Formula	Symmetry	System	Method	Mean atomic volume [Å3/atom]	expt.
hexagonal Al₃C₆Zr₄	P6₃/mmc, #194	-	MACE-MPA-0 (machine-learned potential)	12.4	-
G-phase Al₁₆Co₇Zr₆	-	-0.5% uniaxial strain along [001]	EAM (force field)	16.3	-
scheelite zirconium orthogermanate	-	-	rigid-ion Morse (force field)	10.5	volume = 10.41 Å³/atom (diffraction)
NaCl-type stannous selenide	-	-	r²SCAN	27.2	volume = 27.27 Å³/atom (diffraction)
orthorhombic O₄PtRh	Pmmm, #47	+2.4% biaxial strain in the (001) plane	SevenNet-0 (machine-learned potential)	11.5	-
MoSeS	P-3m1	-	PET-MAD-S 1.6+D3(BJ) (machine-learned potential)	19.2	-
trigonal Co₂MnPb₂Ru	P-3m1, #164	-	PET-OMat-S (machine-learned potential)	15.9	-
monoclinic MgO₃Zn₂	Cm, #8	-	PET-OMat-S (machine-learned potential)	12.3	-
cubic BaPt₂	Fd-3m, #227	-	PET-MAD-S 1.6 (machine-learned potential)	21.3	-
trigonal CoNi₅O₆	P-3m1, #164	-1.2% biaxial strain in the (0001) plane	PET-OMat-S (machine-learned potential)	9.4	-
fluorite-type AuGa₂	-	-	PET-OMat-S (machine-learned potential)	19.8	volume = 18.57 Å³/atom (diffraction)
tetragonal ordered CaZr₀.₅Ti₀.₅O₃	I4/m, #87	-	rigid-ion Morse (force field)	12.3	-
tetragonal ordered Hf₀.₅Zr₀.₅SiO₄	I-4m2, #119	+1% uniaxial strain along [001]	PET-OMat-S+D3(BJ) (machine-learned potential)	11.0	-
orthorhombic B₇ReY₃	Cmcm, #63	-1.6% biaxial strain in the (001) plane	PBEsol	11.3	unstrained B7ReY3 (Cmcm): volume = 11.98 Å³/atom (diffraction)
NbMoGe2Si2	F222	-	PBE	15.2	-
cubic CdMn₆O₈	Fm-3m, #225	-	PBE+U	15.1	-